First-principles data

PBE+U predicts that Ni2CrO5 (space group Cmcm) has a largest spin moment on one atom of 2.210 μB.
DFT (LDA) gives orthorhombic potassium chromium fluoride (K2CrF4) (space group Fmmm) (remark: not the ground state) a largest spin moment on one atom of 3.847 μB.
PBE+U gives K2V4O9 (space group C2/m) a largest spin moment on one atom of 1.100 μB.
DFT-r2SCAN gives monoclinic cesium nickel fluoride (Cs2NiF5) (space group C2/m) a largest spin moment on one atom of 2.160 μB.
PBE+U gives NaAgCrO3 (space group Fddd) a largest spin moment on one atom of 2.970 μB.
DFT-r2SCAN gives orthorhombic Mn2BO3F (space group Pnma) a largest spin moment on one atom of 4.590 μB.
DFT-PBEsol predicts that orthorhombic hafnium molybdenum vanadium oxide (Hf2MoVO8) (space group Cmm2) has a largest spin moment on one atom of 1.489 μB.
PBE+U gives trigonal mercury zinc vanadium oxide (Hg2Zn2V2O9) (space group P-3c1) a largest spin moment on one atom of 0.000 μB.
DFT-r2SCAN gives monoclinic CrMnP2S6 (space group C2) (+1.5% isotropic strain within the (001) plane) a largest spin moment on one atom of 4.150 μB.
DFT-PBE predicts that alpha-Fe2O3 (space group R-3c) (remark: doubtful: the run may have ended in a false, metastable or unconverged electronic or spin state) has a largest spin moment on one atom of 3.574 μB. In experiments on it, the ordered moment is 4.6 μB (for Fe).
rSCAN gives MnP-type FeAs a largest spin moment on one atom of 1.844 μB. Experimentally, it has an ordered moment of 0.5 μB (orthorhombic MnP-type, powder, for Fe, 12 K, neutron diffraction).
DFT-r2SCAN gives hexagonal potassium sodium nickel oxide (K3Na3NiO4) (space group P63mc) a largest spin moment on one atom of 1.600 μB.